compound, space group, case, method, remark, result, measured
a-Ge0.06Sb0.23Te0.227Se0.483, -, -, r²SCAN+D3, a learned potential made the glass, calculated gap without tail states 1.350 eV, -
monoclinic ZrO2, P21/c, interstitial B, hybrid DFT (HSE06), -, transition level above valence band (+3/+1) 3.95 eV, -
BaSi4O9, P321, "interstitial silicon, in the growth that favours it most", r²SCAN with HSE06 band edges, -, formation energy with Fermi level in mid gap 2.43 eV, -
Ni2PtZn, I4/mmm, -, DFT (r2SCAN), -, field gradient Vzz (Pt) -5.35 ×10²¹ V/m²; field gradient's asymmetry (Pt) 0.00, -
norsethite BaMg(CO3)2, R-3c, barium-site terbium, r²SCAN with HSE06 band edges, further charges may be stable; 4f levels left out, transition level above valence band (+1/-1) 4.71 eV; transition level below conduction band (+1/-1) 1.57 eV; transition level below conduction band (-1/-2) 0.77 eV, -
PdSiSe3, C2/m, -, r²SCAN+SOC, "The undoped crystal's own electrons and holes change the coefficient by 10 μV/K or more up to 10¹⁸ per cm³ at 900 K, and the second set's often at heavier doping and lower temperature too. Those values hang on the gap, and on giving electrons and holes the same relaxation time. r2SCAN usually makes a gap too narrow", undoped Seebeck coefficient (600 K) -635 μV/K; undoped Seebeck coefficient (900 K) -450 μV/K, -
alpha-Cu2V2O7, -, at 300 K, DFT (r2SCAN), -, frequency below which heat is carried (50%) 73 cm-1; frequency below which heat is carried (90%) 257 cm-1, -
CaMgTe2, R-3m, -, HSE06+SOC, -, "undoped Seebeck coefficient (a, 900 K) -313 μV/K; undoped Seebeck coefficient (c, 900 K) -459 μV/K", -
La3NiFeS7, P63, -, DFT (r2SCAN), -, mean field temperature 171 K; magnon bandwidth 48 meV, -
TiCrB4, P6/mmm, -, r²SCAN+SOC, -, magnetic anisotropy constant -0.0010 MJ/m³; magnetic anisotropy energy -0.0003 meV per magnetic atom, -
K2CuIBr6, I4/mmm, -, r²SCAN+rVV10 shifted to the HSE06 gap, -, refractive index at 589 nm 1.98, -
NaCuZrS3, Cmcm, "sodium-site magnesium, in the growth that favours it most", r²SCAN with HSE06 band edges, further charges may be stable, formation energy with Fermi level in mid gap 0.70 eV, -
Y2Pd2Pt4Si, I4/mmm, -, DFT (r2SCAN), -, field gradient Vzz (Pt) -8.52 ×10²¹ V/m²; field gradient's asymmetry (Pt) 0.93, -
BaSr4Ni, C2/c, -, DFT (r2SCAN), -, quadrupole coupling size (Ni) 3.54 MHz; highest NQR line (Ni) 1.78 MHz, -
V2Pd3Pt, Pmm2, -, DFT (r2SCAN), -, field gradient Vzz (Pt) 11.4 ×10²¹ V/m²; field gradient's asymmetry (Pt) 0.23, -
BiAlIrO6, P-31c, -, r²SCAN+SOC, -, "orbital moments (spins along [0.20 0 1], Ir) -0.016 μB; orbital moments (spins along [0.20 0 1], O) 0.012 μB; orbital moments (spins along [1 0 −0.05], Ir) 0.011 μB; orbital moments (spins along [1 0 −0.05], O) 0.009 μB", -
Pt3AuB, C2/m, -, DFT (r2SCAN), -, quadrupole coupling size (B) 0.360 MHz; highest NQR line (B) 0.183 MHz, -
HfTi4Sn, P6/mmm, -, r²SCAN+SOC, -, "orbital moments (spins along c, Ti) -0.031 μB; orbital moments (spins along a, Ti) -0.028 μB", -
Zr3MnB7, Cmcm, -, r²SCAN+SOC, -, "orbital moments (spins along a, Mn) 0.032 μB; orbital moments (spins along b, Mn) 0.011 μB", -
ML BiOI in contact with NbC(100), -, -, r²SCAN+rVV10 with HSE06 band edges, "this method failed a lab check: a barrier's change between two contacts, against spectra", electron barrier -0.669 eV, -
Co2MnAl, P4/mmm, -, r²SCAN+SOC, -, "orbital moments (spins along c, Co) 0.008 μB; orbital moments (spins along c, Mn) 0.019 μB; orbital moments (spins along a, Co) 0.010 μB; orbital moments (spins along a, Mn) 0.020 μB", -
Rb2Au3Tl, Pmma, holes, r²SCAN+SOC, "The undoped crystal's own electrons and holes change the coefficient by 10 μV/K or more up to 10²⁰ per cm³ at 300 K, up to 10²⁰ at 600 K and up to 10²¹ at 900 K, and the second set's often at heavier doping and lower temperature too. Those values, of which some even have their sign reversed, hang on the overlap, and on giving electrons and holes the same relaxation time. r2SCAN can close a real gap. HSE06 gives these bands no gap", highest power factor over relaxation time (300 K) 0.54 ×10¹⁰ W/(m K² s), -
B2 ErAu, -, -, PBE0, -, energy of formation -0.88 eV/atom, -
ZrAuZn, Immm, -, DFT (r2SCAN), -, quadrupole coupling size (Au) 358 MHz; highest NQR line (Au) 179 MHz, -
Ag(001) on KCl(001) (rock salt structure), -, -, r²SCAN+rVV10, -, spacing 2.98 Å, -
I41md NbAs(001) on P-43m Cu3VS4(100), -, -, r²SCAN+rVV10 with HSE06 band edges, this method failed a lab check: a barrier's change between two metals on one substrate, electron barrier 0.51 eV; hole barrier 1.49 eV, -
LaF3, P63/mmc, electrons in the conduction band, HSE06+SOC, "The electrons are so heavy that they may hop rather than move in bands, which the calculation assumes", Seebeck coefficient at 900 K (doping 1e+19 per cm³) -735 μV/K; Seebeck coefficient at 900 K (doping 1e+20 per cm³) -536 μV/K; Seebeck coefficient at 900 K (doping 1e+21 per cm³) -339 μV/K, -
K2NaBP2, C2/m, -, r²SCAN+SOC, -, undoped carriers of each sign (900 K) 6.9e+14 per cm³, -
VPt4Zn3, P4/mmm, -, DFT (r2SCAN), -, field gradient's asymmetry (V) 0.08, -
KY2CuS4, Cmcm, -, GW (G0W0 from r²SCAN), -, calculated least direct gap 2.46 eV; calculated band gap with spin-orbit coupling 2.36 eV; calculated least direct gap with spin-orbit coupling 2.45 eV, -
GdBiCu2O2S2, P4mm, -, r²SCAN+SOC, -, magnetic anisotropy constant -0.046 MJ/m³; magnetic anisotropy energy -0.036 meV per magnetic atom, -
alpha-GeTe, R3m, -, "PBE0, Reuss's bound, as under hydrostatic pressure", -, bulk modulus 30 GPa, bulk modulus = 35 GPa (synchrotron powder XRD in a diamond anvil cell)